First-principles data

At the HSE06+D3(BJ) level, Al1 Ga1 O3 [R3m, No. 160] (at 1 gigapascals) shows a calculated direct band gap of 4.359 eV. As measured, Al1 Ga1 O3 (alloy, R-3c) has a band gap of 6.45 eV (film, XPS energy-loss onset).
According to GGA-PBEsol, AgCr4NiS8 [F-43m] (remark: doubtful) has a DOS within ~0.4 eV of EF of 0.430 states/eV per atom, a degree of spin polarisation around EF of 68.00 %, an isotropic shear modulus μ (Hill approximation) of 33.60 GPa, an isotropic Young's modulus in the Voigt–Reuss–Hill (VRH) scheme of 89.50 GPa, a C11 of 131.5 GPa and a C12 of 67.24 GPa.
According to MACE-MPA-0 (machine-learned potential), Ba2AuO3 [Immm] has a compression modulus of 70 GPa.
According to PET-OMAD-S+D3(BJ) (machine-learned potential), ordered As₂Se₁.₅Te₁.₅ [Cm, No. 8] (remark: without LO-TO splitting) has a highest Γ-point phonon frequency of 220 cm⁻¹.
According to GLLB-SC, PbCd2Se3 [P3m1] has an electron effective mass of 0.25 m_e.
At the r²SCAN level, La3 N1 Zn1 [P4/mmm, No. 123] shows a cell volume per atom of 24.5 A^3/atom.
According to HSE06, Zr2PdSb3 [P-4m2] has a lowest q = 0 optical phonon frequency ν_opt (minus sign if imaginary) of 56.96 cm⁻¹.
According to r2SCAN+rVV10, germanium monosulfide [R3̄m, No. 166] has a cell volume per atom of 21.2 A^3/atom. In experiments on GeS (Pnma), the volume is 20.54 Å³/atom (diffraction).
At the HSE06 level, Au3 Bi1 K1 Na2 Sb1 [R3m, No. 160] shows a lowest q = 0 optical phonon frequency ν_opt (minus sign if imaginary) of 34.41 cm⁻¹.
At the r²SCAN level, L12 TaRh₃ [Pm3̄m, No. 221] shows a ΔEf of -0.65 eV/atom.
According to GGA-PBEsol, Ba2 Cr1 O4 [I4/mmm, No. 139] has a DOS within ~0.2 eV of EF of 0.438 states/eV per atom, a degree of spin polarisation around EF of 98.49 %, an isotropic shear modulus μ (Hill approximation) of 50.78 GPa, an isotropic Young's modulus in the Voigt–Reuss–Hill (VRH) scheme of 132.9 GPa, a C11 of 184.1 GPa and a C12 of 115.6 GPa.
At the HSE06 level, RbY2TlS4 [P-6m2] (remark: doubtful: it includes the strain energy of another functional's geometry) shows a ΔEf of -1.85 eV/atom.
At the r²SCAN level, Mo3 Si2 V3 [R32, No. 155] shows a phonon resistivity ρph perpendicular to c at T = 300 K of 41.12 μΩ-cm, a ρc (phonon-limited, 300 K) of 38.02 μΩ-cm, an e-ph coupling constant of 0.345 and an electronic mean free path at T = 300 K of 4.987 nm.
According to rMS-RPBEl, Mg4 O3 Te5 [R3, No. 146] has a ΔEf of -0.91 eV/atom.
At the optB88-vdW level, Ge1 Hf2 [I4/mcm, No. 140] ([110] axis strained uniaxially by -1%) shows a cell volume per atom of 19.5 A^3/atom.
At the r²SCAN level, Bi1 Cl6 Li1 [P312, No. 149] shows a ΔEf of -0.97 eV/atom.